Simulation summary

SevenNet-0 (machine-learned potential) run on RuNiZn2 (space group P4/mmm), on the lattice of FeNiZn2 (remark: doubtful: it relaxed to a cell whose proportions differ from the given one's by over 8%) finished: frequency of the lowest Γ-point optical mode (negative values denote imaginary frequencies) = 74.68 cm⁻¹
HSE06 run on orthorhombic Y2ZnSi2 (space group Immm) finished: frequency of the lowest Γ-point optical mode (negative values denote imaginary frequencies) = 88.95 cm⁻¹
PET-MAD-S 1.6 (machine-learned potential) run on tetragonal YScAuAg (space group P4mm) finished: frequency of the lowest Γ-point optical mode (negative values denote imaginary frequencies) = 70.78 cm⁻¹
LDA+U run on cubic Zn6TiO8 (space group Fm-3m) finished: frequency of the lowest Γ-point optical mode (negative values denote imaginary frequencies) = 69.31 cm⁻¹, average ε_∞ = 4.926, static refractive index n(0) averaged over directions = 2.220, birefringence Δn (n_e − n_o) = 0.000
PBEsol run on tetragonal AlNbO4 (space group I41md) finished: frequency of the lowest Γ-point optical mode (negative values denote imaginary frequencies) = 64.88 cm⁻¹, average ε_∞ = 5.253, isotropic average of the lattice thermal conductivity tensor at 300 K = 6.143 W/m-K, κ_ph(300 K) perpendicular to the c axis = 6.415 W/m-K, lattice thermal conductivity parallel to c (300 K) = 5.600 W/m-K, orientation-averaged phonon thermal conductivity at 300 K for isotopically pure material = 6.145 W/m-K [observed: AlNbO4 (C2/m): thermal conductivity 2 W/(m K) (polycrystal, 90.6% dense, 298 K, laser flash with DSC heat capacity)]
PBEsol run on orthorhombic Fr2CuAgTiS4 (space group C222), ε_[010] = +2%, uniaxial finished: frequency of the lowest Γ-point optical mode (negative values denote imaginary frequencies) = 20.27 cm⁻¹, average ε_∞ = 5.568, static refractive index n(0) averaged over directions = 2.360
PBE0 run on tetragonal CaBeZn2O4 (space group I-42m) finished: frequency of the lowest Γ-point optical mode (negative values denote imaginary frequencies) = 157.9 cm⁻¹
optB88-vdW run on rhombohedral H3SBr (space group R3m) finished: frequency of the lowest Γ-point optical mode (negative values denote imaginary frequencies) = 122.9 cm⁻¹
r²SCAN+D3(BJ) run on InGeS3 (space group P-31m) finished: frequency of the lowest Γ-point optical mode (negative values denote imaginary frequencies) = 41.96 cm⁻¹, isotropic average of the lattice thermal conductivity tensor at 300 K = 4.725 W/m-K, κ_ph(300 K) perpendicular to the c axis = 4.815 W/m-K, lattice thermal conductivity parallel to c (300 K) = 4.546 W/m-K, orientation-averaged phonon thermal conductivity at 300 K for isotopically pure material = 4.767 W/m-K
r2SCAN run on orthorhombic SnPb3STe3 (space group Pmm2) finished: frequency of the lowest Γ-point optical mode (negative values denote imaginary frequencies) = 26.97 cm⁻¹
r2SCAN run on monoclinic CsRb5Au2Br4 (space group C2/m), biaxially strained by -0.5% in the (001) plane finished: frequency of the lowest Γ-point optical mode (negative values denote imaginary frequencies) = 32.66 cm⁻¹, average ε_∞ = 2.789, static refractive index n(0) averaged over directions = 1.670
r2SCAN run on hexagonal Mn3Ge, +2.4% biaxial (11-20) strain at constant perpendicular cell length finished: frequency of the lowest Γ-point optical mode (negative values denote imaginary frequencies) = 107.4 cm⁻¹